{"compound": "Ru2CoNi2Al3", "space_group": "R3m", "system": "+3% uniaxial strain along [1-100], other dimensions held", "method": "PBEsol", "density of states within about 0.2 eV of the Fermi energy [states/eV per atom]": 0.791, "spin polarization near the Fermi level [%]": -51.37, "largest local magnetic moment (spin contribution) [μB]": 1.736, "energy relative to the unstrained structure [meV atom⁻¹]": 11.13, "uniaxial stress σ (positive in tension) [GPa]": 9.248}
{"compound": "Sr2PtO4", "space_group": "Cmmm", "method": "r2SCAN", "K_0 [GPa]": 98}
{"compound": "CaLu₂ZrO₆", "space_group": "R3", "method": "B1WC", "calculated direct band gap [eV]": 6.011}
{"compound": "Zr₂W₂N₃", "space_group": "C2/m", "system": "-0.8% strain applied along the [100] axis", "method": "r2SCAN", "density of states within about 0.2 eV of the Fermi energy [states/eV per atom]": 0.244, "energy relative to the unstrained structure [meV atom⁻¹]": 0.776, "uniaxial stress σ (positive in tension) [GPa]": -2.637}
{"compound": "GePbC", "space_group": "I4₁md", "method": "LDA", "formation energy from the elements [eV atom⁻¹]": 0.99}
{"compound": "In3GaPAs3", "space_group": "P3m1", "method": "r2SCAN", "a-axis lattice constant [Å]": 4.195, "lattice parameter c [Å]": 13.84, "mass per unit volume [g/cm^3]": 5.275, "average nearest-neighbor distance ⟨d_NN⟩ [Å]": 2.544, "minimum first-shell distance around P [Å]": 2.559, "largest P–ligand distance in the first coordination shell [Å]": 2.565}
{"compound": "VFeAs₂", "space_group": "Pmc2₁", "system": "udud magnetic order", "method": "PBEsol", "net spin moment [μB/atom]": 0.00}
{"compound": "I", "space_group": "I4/mmm", "system": "at 4 GPa", "experimental value": "I (Cmce) at ambient pressure: volume = 42.63 Å³/atom (diffraction)", "method": "rev-vdW-DF2", "average volume per atom [Å³ per atom]": 32.7}
{"compound": "ordered Cs₁.₅Rb₀.₅IrClBr₅", "space_group": "Pmm2", "method": "r2SCAN", "largest Cs–ligand distance in the first coordination shell [Å]": 3.802}
{"compound": "MnFeCo₃Ni₃", "space_group": "P4mm", "system": "+3.6% (001) biaxial strain", "method": "MEAM (force field)", "average volume per atom [Å³ per atom]": 11.6}
{"compound": "strontium chloride", "space_group": "P3̄m1", "experimental value": "SrCl2 (Fm-3m): band gap = 7.5 eV", "method": "HSE06+D3", "calculated direct band gap [eV]": 6.518, "energy per atom referenced to the P63/mmc structure [meV atom⁻¹]": -114.3}
{"compound": "CoFe₄Ni₃", "space_group": "C2", "method": "PBEsol+DMFT", "long-time d-shell moment in the paramagnet (maximum over sites) [μB]": 2.182, "instantaneous d-shell moment (maximum over sites) [μB]": 2.564}
{"compound": "HfPtNi2Al4", "space_group": "R3m", "method": "r2SCAN", "density of states within about 0.2 eV of the Fermi energy [states/eV per atom]": 0.482}
{"compound": "Zr6PdSe2", "space_group": "P-62m", "method": "HSE06", "calculated band-gap energy [eV]": 0.00}
{"compound": "NiTi", "space_group": "P3̄", "system": "+2% (0001) biaxial strain", "experimental value": "unstrained NiTi (austenite, Pm-3m): band gap = 0 eV (metallic, no gap)", "method": "HSE06", "calculated band-gap energy [eV]": 0.00}
{"compound": "ZrTa2SnSe8", "space_group": "P2/m", "system": "-2% uniaxial strain along [010]", "method": "SCAN", "calculated band-gap energy [eV]": 0.00}
{"compound": "NiAs-type TiSb", "space_group": "P63/mmc", "method": "r2SCAN", "remark": "doubtful", "avg. Fermi velocity v_F [10⁵ m/s]": 2.001}
{"compound": "PtAg", "space_group": "R-3m", "system": "at 2.5 GPa", "method": "EAM (force field)", "average volume per atom [Å³ per atom]": 15.5}
{"compound": "Ti₃SiO", "space_group": "Pm3̄m", "method": "optB88-vdW", "remark": "doubtful: it includes the strain energy of another functional's geometry", "formation energy from the elements [eV atom⁻¹]": -1.37}
{"compound": "MgNi2O3", "space_group": "Immm", "method": "PBEsol+DMFT", "remark": "not the ground state", "long-time d-shell moment in the paramagnet (maximum over sites) [μB]": 1.885, "instantaneous d-shell moment (maximum over sites) [μB]": 1.914}
{"compound": "thortveitite-type magnesium pyroarsenate", "method": "r2SCAN", "minimum first-shell distance around O [Å]": 1.681, "largest O–ligand distance in the first coordination shell [Å]": 1.714}
{"compound": "Re₂MoS₆", "system": "2D form", "method": "SCAN", "WF [eV]": 4.25}
{"compound": "ordered Mg₂Zn₀.₅Hg₀.₅As₂", "space_group": "P3m1", "method": "HSEsol", "calculated direct band gap [eV]": 0.699, "median energy of optical transitions [eV]": 3.730}
{"compound": "Mo₈Ru", "space_group": "I4/mmm", "method": "r2SCAN", "formation energy from the elements [eV atom⁻¹]": 0.07}
{"compound": "CuPtNi₂Al₂", "space_group": "Amm2", "system": "+1.6% [001] uniaxial strain, lateral dimensions fixed", "method": "HSE06", "calculated band-gap energy [eV]": 0.00}
{"compound": "InBi₂Te₄", "space_group": "R3̄m", "system": "R3̄m atomic arrangement with 40% mixed pairs", "method": "rev-vdW-DF2", "average volume per atom [Å³ per atom]": 33.3}
{"compound": "Nb₃V₃Fe₂", "space_group": "Fmmm", "system": "Fmmm atomic arrangement with 50% mixed pairs", "method": "PET-OMat-S (machine-learned potential)", "E − E(Fmmm order, 75% unlike pairs) [meV atom⁻¹]": -16.18}
{"compound": "CoAg₆", "space_group": "R3̄m", "method": "vdW-DF2", "net spin moment [μB/atom]": 0.22}
{"compound": "In₄AlN₄As", "space_group": "R3m", "method": "PBEsol", "average volume per atom [Å³ per atom]": 16.4}
{"compound": "SiBi₄Se₇", "space_group": "P3̄m1", "method": "BEEF-vdW", "G_Hill [GPa]": 12.79, "VRH-averaged elastic modulus E [GPa]": 31.71, "elastic modulus C11 [GPa]": 68.53, "elastic modulus C12 [GPa]": 16.90, "elastic modulus C13 [GPa]": 8.23}
{"compound": "La2Ni4ZnGa3", "space_group": "P-4m2", "system": "-1.2% uniaxial strain along [110]", "method": "PBEsol", "calculated band-gap energy [eV]": 0.00}
{"compound": "ordered Ge₀.₅SiSn₀.₅C", "space_group": "I4̄m2", "method": "PBEsol", "average volume per atom [Å³ per atom]": 15.3}